Compound, Space group, System, Functional, Theoretical band gap E_g [eV], experiment
Ag₂GeS₃TeZn, No. 8, -, DFT-HSE06, 1.05, -
As₄S₁₀, No. 161, -, DD-RSH-CAM with spin-orbit coupling, 4.00, As4S10 (amorphous): optical gap = 2.2 eV (optical absorption edge)
Ag₂HgSe₂SiTe₂, No. 42, spin-restricted, r2SCANh, 0.66, -
Cu2InGaTe4, I-42m, -, DFT-HSE06, 0.80, "Cu2InGaTe4 (alloy, I-42d): band gap = 1.27 eV (film, optical absorption)"
MnNi₄Zn₃, No. 166, -, DFT-r2SCAN, 0.00, -
BiNiO₄, No. 109, -, r2SCAN+U, 0.30, -
stannite CuGaS₄Zn₂, -, -, DFT-HSE06, 2.58, -
Mg2GaSbN4, Pc, -, DFT-HSE06, 2.92, -
Ca3CdO4, Pmmn, -, DFT-HSE06, 3.20, -
Lu6WO12, R-3, -, r2SCAN+rVV10, 3.01, -
CaZnSe2, Pmn21, -, DFT-HSE06, 2.56, -
As₂MgSr₂, No. 72, -, DFT-HSE06, 1.90, -
Al₂CaO₄, No. 182, -, DFT-HSE06, 4.82, -
Ca₂N₄PbSi, No. 121, -, DFT-HSE06, 0.76, -
TiGaAl2, I4/mmm, -, DFT-r2SCAN, 0.00, -
chalcopyrite As₂BeSn, -, -, an optimally tuned hybrid with spin-orbit coupling, 1.26, -
F₄Li₂Zn, No. 74, -, DFT-HSE06, 7.52, -
Bi₃S₆Y, No. 11, -, DFT-HSE06, 1.79, -
Ga₅In₃O₁₂, No. 230, -, DFT-HSE06, 3.39, -
B₂Ni₄O₂₅S₆, No. 147, -, r2SCAN+U, 4.18, -
O₄SiSn, No. 82, -, DFT-HSE06, 5.16, -
As₄Ga₄HgS, No. 82, -, G0W0 with spin-orbit coupling, 0.91, -
ClSSc, No. 59, -, DFT-HSE06, 3.07, -
AlTa₃, No. 223, -, DFT-r2SCAN, 0.00, "AlTa3 (phase not stated): band gap = 0 eV (metallic, no gap)"